Compound	Space group	System	Method	Remark	Calculated min. direct gap [eV]	expt.
InGaZnO4 (indium gallium zinc oxide)	R3m, rhombohedral	-	DSH	-	4.109	InGaZnO4 (R-3m): band gap 3.27 eV (powder, optical gap)
Sr2HfS4	Pbam	+1% uniaxial strain along [010], other dimensions held	r2SCAN+D3(BJ)	-	1.907	-
K5AuBr4 (potassium gold bromide)	C2/m, monoclinic	-	DFT-PBEsol	-	3.444	-
CaGeCl4	C2/m, monoclinic	-	rVV10	-	3.107	-
chalcopyrite copper aluminium ditelluride	-	-1.6% isotropic strain within the (001) plane	M11	-	6.546	unstrained CuAlTe2 (I-42d): band gap 2.06 eV (approximate)
Sc2InAlN4 (scandium indium aluminum nitride)	P3m1, trigonal	at p = 8 GPa	DFT-HSE06	-	2.197	-
YInN2	I-42d	-	HSE12	-	2.984	-
CaPtWO6 (calcium platinum tungsten oxide)	P312, trigonal	-	r2SCAN0+SOC	-	4.316	-
Sn3Ge3Se2Te4	Cm, monoclinic	at p = 4.5 GPa	DFT-HSE06	-	0.310	-
GaAl5PAs5	P3m1, trigonal	-2.4% isotropic strain within the (0001) plane	DD-r2SCANH	-	2.668	-
LaAlF6 (lanthanum aluminum fluoride)	Fm-3m, cubic	-	DFT-HSE06	-	9.277	-
LaGaSe2	P21	at 2 GPa	DFT-HSE06	-	1.241	-
SrCaSb (strontium calcium antimonide)	I4/mmm, tetragonal	at p = 2 GPa	DFT-HSE06	-	0.660	-
Rb2NaP (rubidium sodium phosphide)	P63/mmc, hexagonal	-1.5% isotropic strain within the (0001) plane	DFT-r2SCAN	-	0.659	-
CsCl2 (cesium chloride)	C2/m, monoclinic	-	DD-r2SCANH	-	5.099	-
Ba2Cu2Cd2S5 (barium copper cadmium sulfide)	C2/m, monoclinic	-2% uniaxial strain parallel to [001]	DFT-HSE06	-	2.186	unstrained Ba2Cu2Cd2S5 (C2/m): band gap 2.21 eV (UV-vis diffuse reflectance)
AuAgCl6 (gold silver chloride)	P312, trigonal	-	DFT-HSE06	-	0.933	-
YScAl2N4 (yttrium scandium aluminum nitride)	P4/mmm, tetragonal	-	rVV10	-	0.790	-
Li2ClI	I-42d, tetragonal	(001) plane strained biaxially by +3%, remaining dimensions unchanged	PBE0	-	6.019	-
MgO2 (magnesium dioxide)	Pa-3, cubic	-0.5% isotropic strain within the (001) plane	DFT-HSE06	-	6.500	MgO2 (Pa-3): optical gap 4.41 eV (nanostructure, UV-Vis absorption)
NaBO2 (sodium metaborate)	Cmc21, orthorhombic	-3% uniaxial strain parallel to [010]	DFT-r2SCAN	-	4.662	-
SbNS2Cl6	Immm, orthorhombic	at p = 0.5 GPa	DFT (LDA)	-	1.486	-
InAl3P3As	Pmm2, orthorhombic	at p = 3 GPa	MN15	-	3.369	-
Ti-Co-Cu-Sn compound TiCoCuSn	F-43m, cubic	-	SCAN	doubtful: the gap is so narrow that the bands may be crossed or inverted	0.986	-